DFT results

PuGe2 (space group C2/c), +1.5% uniaxial strain along [001] / HSE06 / computed band gap 0.00 eV
C₂₂H₂₄S₂ (space group P1̄, no. 2), P = 1.5 GPa / GAM / computed smallest direct gap 2.671 eV
Rb₂CuAuCl₂Br₄ (space group I4/mmm, no. 139), P = 1 GPa / HSE06 / volume 29.8 Å³/atom
ordered In₀.₅Ga₀.₅P₀.₂₅Sb₀.₇₅ (space group P4mm, no. 99) / PET-OMAD-S (machine-learned potential) (remark: without LO-TO splitting) / highest zone-center phonon frequency 283 cm-1
C₄H₆O₂S₂ (space group P1̄, no. 2), P = 6 GPa / HSE06+D3 / volume 8.5 Å³/atom; vs expt.: C4H6O2S2 (P-1) at ambient pressure: volume = 10.92 Å³/atom (153 K, diffraction)
CH₃SiNO (space group Pnma, no. 62), ε_biax = -1% in the (001) plane / RS-DDH / computed smallest direct gap 9.316 eV
Nb₃PdO₈ (space group Cm, no. 8) / r²SCAN / formation energy -2.37 eV/atom
Mn₂RuC₆N₆ (space group P3̄1m, no. 162) / r²SCAN / largest spin moment on one atom 4.487 μB
LiHF₂ (space group R3̄m, no. 166) / SevenNet-0 (machine-learned potential) / formation energy -2.30 eV/atom; vs expt.: formation enthalpy = -225.22 kcal/mol (298 K)
PdAg₄Zn₄ (space group I4/mmm, no. 139) / r2SCAN+D3(BJ)-ATM+SOC / density of states within about 0.2 eV of the Fermi level 0.298 states/eV per atom
La₂Zr₂O₇ pyrochlore / PBEsol / formation energy -3.62 eV/atom; vs expt.: formation enthalpy = -4102 kJ/mol, or -3.865 eV/atom (powder, 298 K, high-temperature oxide melt drop solution calorimetry)
IrGa2 (space group Fm-3m) / rev-vdW-DF2 / density of states within about 0.2 eV of the Fermi level 0.433 states/eV per atom / mean Fermi velocity 8.631 10⁵ m/s
Sc₄NiPd₂Zn (space group R3̄m, no. 166) / r²SCAN / bulk modulus 109 GPa
Hf₂Mo₂TiO₁₀ (space group R3m, no. 160) / CHGNet 0.3.0 (machine-learned potential) / lowest optical phonon at the zone centre (negative if imaginary) -83.96 cm⁻¹
CaPbP₂O₈ (space group C2/c, no. 15) / r²SCAN / median energy of the optical transitions 9.899 eV
CaAg₂Ga₃ (space group P6/mmm, no. 191) / PBEsol / formation energy -0.31 eV/atom